Computed values

Calculations on barium monoferrite (BaFe2S4) [I4/m] (+2% uniaxial strain along [100]) with LDA yield a calculated electronic band gap of 0.30 eV.

With PBE, we obtain for Ag5CuSn2 [Pmm2] (-3% biaxial strain in the (100) plane) a calculated electronic band gap of 0.00 eV.

With PBE0@PBE, we obtain for ordered Hf0.5Zr0.5O2 [Cmmm] a calculated electronic band gap of 6.47 eV.

With PBEsol, we obtain for CaZn2N2 [P2/m] (on the lattice of SrZn2N2) a calculated electronic band gap of 0.00 eV. When unstrained CaZn2N2 (trigonal, isostructural to CaMg2N2, P-3m1) is measured, the band gap is 1.92 eV (ceramic, 300 K, photoluminescence).

Calculations on zinc-blende gallium mononitride with GW (G₀W₀@PBEsol) yield a calculated electronic band gap of 2.62 eV. In the lab, GaN (F-43m) shows a band gap of 3.3 eV (cubic).

Calculations on AlInO3 [R3m] with PBEsol yield a calculated electronic band gap of 2.04 eV.

With r²SCANh, we obtain for LiSb3O8 [P21/c] a calculated electronic band gap of 2.59 eV.

Calculations on NbBiLi2O6 [Amm2] (+3% uniaxial strain along [010], other dimensions held) with B3LYP yield a calculated electronic band gap of 2.12 eV.

Calculations on ordered W0.5Mo0.5O3 [P21] (-1% biaxial strain in the (001) plane) with HSE06@PBE yield a calculated electronic band gap of 3.16 eV.

With LDA, we obtain for ordered GaP0.5Sb0.5 [P4/mmm] a calculated electronic band gap of 0.00 eV.

Calculations on ordered In0.5Al0.5N [P3m1] (-0.75% biaxial strain in the (0001) plane) with r²SCAN+rVV10 yield a calculated electronic band gap of 1.32 eV. Experimentally, In0.5Al0.5N (alloy, wurtzite, P63mc) has an optical gap of 2.56 eV (film, sputtered on sapphire, degenerate n-type 10^20-10^21 cm-3, Burstein-Moss shifted).

With PBE, we obtain for RbCsFCl [P4mm] (+1% uniaxial strain along [110]) a calculated electronic band gap of 4.75 eV.